Calculated properties

Task: estimate the hybrid DFT (HSE06) result for alpha-TeO2 (P41212) (+2% biaxial strain in the (001) plane).
Answer: calculated E_gap 4.0 eV
Experimentally, unstrained TeO2 (P41212) has a band gap of 3.58 eV (powder, 295 K, diffuse reflectance).

Task: estimate the r2SCANh result for HgCu2SiS4 (I-42m) (pressure: 4 GPa).
Answer: calculated E_gap 1.6 eV